{"compound": "Ca1 O8 Sn3 Sr1", "space_group": "Cm", "method": "r2SCAN+D3(BJ)-ATM", "ε∞ (isotropic average)": 3.434, "n_avg (long-wavelength limit, mean over directions)": 1.853}
{"compound": "Ba1 N2", "space_group": "C2/c", "system": "same cell size and shape as RaN2", "method": "hybrid DFT (HSE06)", "theoretical band gap [eV]": 0.00}
{"compound": "Be3Hg2Se3Te2", "space_group": "Cm", "method": "HISS+SOC", "theoretical Eg (direct) [eV]": 1.561, "harmonic average of the effective mass of holes over crystal directions [mₑ]": 0.475}
{"compound": "Co1 Ge2 Hf1", "space_group": "P4/nmm", "method": "r2SCAN+rVV10", "cell volume per atom [Å^3/atom]": 15.4}
{"compound": "Nb1 Rh1", "space_group": "P4/mmm", "method": "SCAN+rVV10", "cell volume per atom [Å^3/atom]": 15.4, "lab value": "volume 15.38 Å³/atom (diffraction)"}
{"compound": "Si1 Ti3", "space_group": "Pm-3n", "method": "HISS", "cell volume per atom [Å^3/atom]": 15.4}
{"compound": "Ca2 Ga1 N1 Rh1", "space_group": "P4/mmm", "method": "DFT (r2SCAN)", "density [g cm⁻³]": 4.696, "mean nearest-neighbour distance [Å]": 2.384, "lattice parameter a [Å]": 4.972, "unit cell dimension c [Å]": 3.815, "Rh-site bond length averaged over the 2 nearest neighbours [Å]": 1.908}
{"compound": "Al4 O8 Sn1", "space_group": "C2/m", "method": "hybrid DFT (HSE06)", "theoretical band gap [eV]": 5.46}
{"compound": "CaPbF4", "space_group": "P4/mmm", "method": "r2SCAN+SOC", "formation energy referenced to the Fm-3m phases of CaF2 and PbF2 [meV atom⁻¹]": 20.48}
{"compound": "Hf1 V1 W2", "space_group": "F-43m", "method": "DFT (r2SCAN)", "cell volume per atom [Å^3/atom]": 16.4}
{"compound": "Ag3 F7 Zr1", "space_group": "Cm", "method": "DFT (PBEsol)", "static dielectric constant ε0": 13.3}
{"compound": "Ag1 Cu1", "space_group": "Pm-3m", "method": "DFT (r2SCAN)", "density [g cm⁻³]": 9.884, "mean nearest-neighbour distance [Å]": 2.655, "lattice parameter a [Å]": 3.065, "Ag-site bond length averaged over the 8 nearest neighbours [Å]": 2.655, "lab value": "Ag1 Cu1 (amorphous): density 9.75 g/cm³ (metallic glass)"}
{"compound": "HfTiSi2O8", "space_group": "C222", "system": "-1.5% uniaxial strain along [010]", "method": "DFT (PBEsol)", "min. optical phonon freq. at Γ (imag. as negative) [1/cm]": 120.8, "average lattice thermal conductivity at 300 K [W/mK]": 6.601, "orientation-averaged phonon thermal conductivity at 300 K for isotopically pure material [W/mK]": 6.614}
{"compound": "Zr2HfN", "space_group": "P63/mmc", "method": "DFT (PBEsol)", "cell volume per atom [Å^3/atom]": 17.4}
{"compound": "TiIr4Al5", "space_group": "P4/mmm", "method": "MACE-MPA-0 (machine-learned potential)", "min. optical phonon freq. at Γ (imag. as negative) [1/cm]": 57.78}
{"compound": "Cr1 Cu1 Te4", "space_group": "P2/m", "system": "+3% biaxial strain parallel to (100)", "method": "HSEsol", "DOS within ~0.2 eV of EF [states/eV per atom]": 0.196, "DOS spin polarization near EF [%]": 37.10, "maximum site-projected spin moment [μB]": 3.415, "strain energy per atom [meV atom⁻¹]": 12.53, "direction-averaged in-plane stress σip (positive for tension) [GPa]": 2.507}
{"compound": "Cl1 N1 O1", "space_group": "P2_1/c", "system": "at p = 6 GPa", "method": "DFT (LDA)", "remark": "without LO-TO splitting", "ω_max(Γ) [1/cm]": 1855}
{"compound": "Ge1 N4 Sc2 Zn1", "space_group": "I-4", "system": "ε_biax = +2.4% in the (110) plane, all other strains zero", "method": "HISS", "theoretical band gap [eV]": 4.45}
{"compound": "RbK2LaBr6", "space_group": "R3", "system": "+1% biaxial strain in the (0001) plane", "method": "MACE-MPA-0+D3(BJ) (machine-learned potential)", "strain energy per atom [meV atom⁻¹]": 0.510, "direction-averaged in-plane stress σip (positive for tension) [GPa]": 0.198}
{"compound": "tetragonal zircon BiVO4", "space_group": "I41/amd", "system": "+2.25% biaxial strain in the (001) plane, other dimensions held", "method": "vdW-DF-cx", "remark": "without LO-TO splitting", "ω_max(Γ) [1/cm]": 830, "lab value": "unstrained BiVO4 (I41/amd): highest zone-centre phonon 858 cm⁻¹ (Raman)"}
{"compound": "B2 Ga1 Sb3", "space_group": "P3m1", "method": "HSE12", "remark": "doubtful", "theoretical band gap [eV]": 0.40}
{"compound": "Ti2GeAsTe2", "space_group": "P-4m2", "system": "on the lattice of Ti2SiAsTe2", "method": "DFT (LDA)", "min. optical phonon freq. at Γ (imag. as negative) [1/cm]": 72.76}
{"compound": "Al2 Bi1 Ga3 P4", "space_group": "R3m", "method": "DFT (PBEsol)", "compression modulus [GPa]": 70}
{"compound": "BeMgSi2P4", "space_group": "I-4", "method": "DFT (PBEsol)", "min. optical phonon freq. at Γ (imag. as negative) [1/cm]": 130.8}
{"compound": "Mg1 Pd1 Pt1 Sn1", "space_group": "F-43m", "method": "hybrid DFT (HSE06)", "compression modulus [GPa]": 136}
{"compound": "Ruddlesden-Popper Ba2SnO4", "method": "hybrid DFT (HSE06)", "theoretical Eg (direct) [eV]": 4.793}
{"compound": "As2 Lu1 Na1 O6", "space_group": "R3", "method": "HISS", "theoretical band gap [eV]": 2.69}
{"compound": "Al1 Hf1 Pd2 Sr1", "space_group": "I-4m2", "method": "hybrid DFT (HSE06)", "formation energy per atom [eV/atom]": -0.65}
{"compound": "ordered Ba0.75Ca0.25Te", "space_group": "Cmmm", "system": "+1% biaxial strain parallel to (001)", "method": "DFT (r2SCAN)", "longest Ca bond length in the first coordination shell [Å]": 3.374, "strain along the (001) plane normal [%]": -0.718}
{"compound": "TaW3", "space_group": "Cmcm", "method": "DFT (PBEsol)", "theoretical band gap [eV]": 0.00}
{"compound": "ordered Mo0.25W0.75Se2", "space_group": "P-6m2", "method": "rVV10", "remark": "without LO-TO splitting", "ω_max(Γ) [1/cm]": 310}
{"compound": "Cl6 Cs2 Ga1 Na1", "space_group": "Fm-3m", "method": "DFT (r2SCAN)", "density [g cm⁻³]": 3.446, "mean nearest-neighbour distance [Å]": 2.679, "lattice parameter a [Å]": 10.33, "Na-site bond length averaged over the 6 nearest neighbours [Å]": 2.778}